First-principles data

Mg5ZnIn2 (C2/m), neutral Zn-on-In antisite, 32-atom cell by DFT (r2SCAN) → mean density of states in a window of roughly ±0.4 eV centred on E_F 0.362 states/eV per atom
TaMo2 (I4/mmm, no. 139), Mn on the Mo site (Mn_Mo), 1 in every 18 substituted by hybrid DFT (HSE06) → mean density of states in a window of roughly ±0.4 eV centred on E_F 0.347 states/eV per atom
mercury selenide (Cmc21, no. 36) by r²SCAN+SOC → V/N 29.3 Å³ per atom [experiment: HgSe (F-43m): volume 28.07 Å³/atom (diffraction)]
Al2SiO5 (Cmcm, no. 63) by B1WC → theoretical bandgap 7.42 eV [experiment: Al2SiO5 (Pnma): band gap 9.1 eV (single crystal, XPS valence edge plus core-level electron energy loss onset)]
ZnGe2O5 (C2/c, no. 15) by HSE06+BSE → refractive index at 589 nm including excitonic effects 1.905
CaHfV2O8 (I-4m2) by DFT (PBEsol) → low-frequency dielectric constant 14.4
SrBi2O4 (C2/m, no. 12), Rh on the Bi site (Rh_Bi) (site 2 of 2), 1 in every 8 substituted by HSE06+D3(BJ) → theoretical widest DOS gap near the Fermi level E_F 2.356 eV, theoretical energy separation between the highest filled and lowest empty states 2.356 eV, net spin magnetic moment per cell 2 μ_B, highest spin magnetic moment among all atomic sites 1.116 μ_B
V2FeNiSn2 (I-42d, no. 122), (110)-oriented surface, d_slab = 6.1 Å by DFT (PBEsol) (remark: doubtful) → work function 4.59 eV
silver(II) sulfate (I-4, no. 82), (100)-oriented surface, d_slab = 11.7 Å by hybrid DFT (HSE06) → work function 7.92 eV
L12 PtNi3 (Pm-3m, no. 221) by WC → magnetic moment 0.62 μB/atom [experiment: saturation moment per atom 0.415 μB (Cu3Au type, 0 K, ordered state)]
Cd2HgTe3 (Cc, no. 9), (010)-oriented surface, d_slab = 13.8 Å by DFT (r2SCAN) → γ_surf 0.21 J m-2
La2PdO2 (I4/mmm, no. 139), (101)-oriented surface, d_slab = 11.3 Å by DFT-LDA (remark: doubtful: it includes the strain energy of another functional's geometry) → γ_surf 0.66 J m-2
Hg2Zn3S5 (Imm2, no. 44), (100)-oriented surface, d_slab = 7.8 Å by DFT (PBEsol) → theoretical direct band gap 1.544 eV
In2VO5 (Cmcm, no. 63), (001)-oriented surface, d_slab = 15.4 Å by hybrid DFT (HSE06) → theoretical bandgap 2.08 eV
CaNi4Sb2 (P42/mnm), (001) surface, 9.8 Å film by optB88-vdW → work function 3.95 eV
V12SnGe3 (Pmmm, no. 47), Al on the Ge site (Al_Ge) (site 2 of 2), 1 in every 6 substituted by DFT (r2SCAN) → mean density of states in a window of roughly ±0.4 eV centred on E_F 1.179 states/eV per atom